2H-CuGaO2 (space group P63/mmc), +3% equibiaxial strain in (0001), other strain components zero / HSEsol / computed smallest direct gap: 3.129 eV; vs measured: unstrained CuGaO2 (Pna21): band gap = 1.47 eV (powder, diffuse reflectance absorption edge)
WMoP2I2 (space group Pmc21) / rev-vdW-DF2 / density of states N(E) averaged over approximately E_F ± 0.4 eV: 0.607 states/eV per atom
rock-salt ScS, ε_biax = +0.75% in the (110) plane / PET-OMAD-S (machine-learned potential) / average volume per atom: 17.2 Å³ per atom; vs measured: unstrained ScS (Fm-3m): volume = 17.23 Å³/atom (diffraction)
GaIn3O6 (space group R3) / LDA / computed bandgap energy: 1.35 eV
Mn2Te3 (space group R-3c), ε_biax = -1.6% in the (0001) plane / GGA-PBEsol / density of states N(E) averaged over approximately E_F ± 0.2 eV: 0.736 states/eV per atom / highest spin moment of any atom: 2.638 Bohr magnetons / ΔE vs. the undeformed cell: 2.745 meV per atom / mean biaxial stress (tension positive): -1.312 GPa
ScFeO3 (space group Cc) / PBE+U / E_form: -2.82 eV atom⁻¹
NbVAsP (space group Imm2) / optB88-vdW / density of states N(E) averaged over approximately E_F ± 0.2 eV: 0.346 states/eV per atom / average electron speed at the Fermi level: 2.478 10⁵ m/s
ZrSeTe (space group P3m1) / optB88-vdW / density of states N(E) averaged over approximately E_F ± 0.2 eV: 0.169 states/eV per atom / average electron speed at the Fermi level: 3.441 10⁵ m/s
In2AlPAs2 (space group Cm), 2 GPa / GGA-PBE / computed smallest direct gap: 0.646 eV
epsilon-Ti2N, -1.5% uniaxial deformation along [100] / MACE-MPA-0 (machine-learned potential) / average volume per atom: 12.2 Å³ per atom; vs measured: unstrained Ti2N (P42/mnm): volume = 12.37 Å³/atom (diffraction)
LuOCl (space group P4/nmm) / r²SCAN (remark: doubtful: it relaxed to a cell whose proportions differ from the given one's by over 8%) / average volume per atom: 17.3 Å³ per atom
MnZn3 (space group P4/mmm) / LDA / magnetic moment: 0.00 μB/atom
HfSn3S2Se6 (space group P3m1), ε_biax = +1.6% in the (0001) plane / LDA / effective mass of electrons: 0.40 m₀
Zn3Ga2O6 (space group R3m) / MACE-MPA-0 (machine-learned potential) / lowest optical phonon frequency at Γ (imaginary shown as negative): 56.48 cm⁻¹
SnSi5Ge6 (space group Pm) / GGA-PBE (remark: doubtful: the gap is so narrow that the bands may be inverted) / effective mass of electrons: 0.14 m₀
ordered PtSi0.5Ge0.5 (space group Pmc21), ε_biax = +1% in the (001) plane / GGA-PBE / density of states N(E) averaged over approximately E_F ± 0.2 eV: 0.254 states/eV per atom / ΔE vs. the undeformed cell: 2.106 meV per atom / mean biaxial stress (tension positive): 2.228 GPa
TiSiC2 (space group P63mc) / HSE / computed smallest direct gap: 1.869 eV
Au2CuIn (space group Pmmm) / PET-OMat-S (machine-learned potential) (remark: without LO-TO splitting) / ω_max(Γ): 147 cm⁻¹
MnOsSn (space group P63/mmc) / GGA-PBEsol / density of states N(E) averaged over approximately E_F ± 0.2 eV: 0.837 states/eV per atom / spin polarization near the Fermi level: 20.01 % / highest spin moment of any atom: 2.934 Bohr magnetons
InGa2AlO6 (space group R3) / MACE-MPA-0 (machine-learned potential) / shear modulus (VRH average): 82.62 GPa / polycrystalline Young's modulus (Hill): 215.9 GPa / elastic tensor component C11: 332.0 GPa / elastic tensor component C12: 152.4 GPa / elastic tensor component C13: 108.4 GPa / elastic tensor component C33: 285.4 GPa
TiNbRu2 (space group P4/mmm), -1.5% uniaxial deformation along [110] / GGA-PBEsol (remark: without LO-TO splitting) / ω_max(Γ): 300 cm⁻¹
ZrSiC2 (space group Cm), -3% strain along [001], no Poisson relaxation / HSE06@PBE / computed bandgap energy: 0.61 eV
3C-SiC, ε_biax = +0.5% in the (001) plane / SCAN / ΔE vs. the undeformed cell: 0.883 meV per atom / mean biaxial stress (tension positive): 2.277 GPa
InScAl2O6 (space group Cm) / MACE-MPA-0+D3(BJ) (machine-learned potential) / average volume per atom: 11.0 Å³ per atom
WReO6 (space group P4/mmm), +3% biaxial strain in the (110) plane, other dimensions held / GGA-PBE / average nearest-neighbor distance ⟨d_NN⟩: 1.936 Å / shortest W nearest-neighbour distance: 1.936 Å / longest W–X distance (X = first-shell neighbor): 1.991 Å
ordered Hf0.375Ti0.625N (space group Pmmm) / GGA-PBEsol / density of states N(E) averaged over approximately E_F ± 0.4 eV: 0.419 states/eV per atom
Cd4Hg2SSe5 (space group P3m1) / HSE06+D3(BJ) / computed smallest direct gap: 0.716 eV
BaFe2HfO6 (space group R3), ε_biax = -1% in the (10-10) plane / GGA-PBE / harmonic average of the effective mass of holes over crystal directions: 2.713 m₀ / highest spin moment of any atom: 3.726 Bohr magnetons / ΔE vs. the undeformed cell: 1.759 meV per atom / mean biaxial stress (tension positive): -2.049 GPa
TiGe2TaO6 (space group Fm-3m), 4 GPa / GGA-PBEsol / density of states N(E) averaged over approximately E_F ± 0.2 eV: 0.420 states/eV per atom
ordered ZrSe1.5Te0.5 (space group P-3m1) / GGA-PBE / computed bandgap energy: 0.00 eV
ordered Zn0.5Cd0.5O (space group P4/mmm) / r²SCAN (remark: without LO-TO splitting) / ω_max(Γ): 491 cm⁻¹
LuAl3O6 (space group R3), +1.6% uniaxial deformation along [1-100] / r²SCAN / effective mass of electrons: 0.39 m₀